Calculated properties

Crystal & Space group & Case & Functional & Remark & Result & measured \\
\hline
LiAgF$_2$ & Cm & -2.4% uniaxial strain along [100] & PBEsol & - & a 10.32 Å; unit-cell edge length b 2.861 Å; lattice parameter c 10.13 Å; mass density 5.540 g cm⁻³; average nearest-neighbor distance ⟨d$_{NN}$⟩ 2.041 Å; shortest F nearest-neighbour distance 1.905 Å & - \\
NaBiS$_2$ & R$\bar{3}$m & at 4.5 GPa & PBE+D3 & - & theoretical electronic band gap 1.43 eV & NaBiS2 (alloy, Fm-3m): band gap 1.4 eV (nanostructure, optical absorption) \\
AuSiAs & F-43m & on the lattice of NiSiAs & PBE & without LO-TO splitting & highest phonon wavenumber at q = 0 (without LO–TO splitting) 296 cm^-1 & - \\
Zr$_2$Ag & I4/mmm & - & PET-OMat-S (machine-learned potential) & - & atomic volume 21.5 Å3/atom & volume 21.08 Å³/atom (diffraction) \\
MgCdSn$_2$O$_6$ & R3 & - & PET-MAD-S 1.6 (machine-learned potential) & - & lowest zone-center optical phonon frequency (negative if imaginary) 121.3 cm^-1 & - \\
HfNbCN & R3m & - & r2SCAN & - & density of states N(E) averaged over approximately E$_F$ ± 0.4 eV 0.319 states/eV per atom & - \\
HgZnSe$_2$ & P3m1 & on the lattice of HgZnS2 & r2SCANh & - & theoretical minimum direct band gap 1.212 eV & - \\
Hf$_2$TaNbN$_4$ & P$\bar{6}$m2 & P-6m2 order with 20% unlike pairs & r2SCAN & - & atomic volume 11.0 Å3/atom & - \\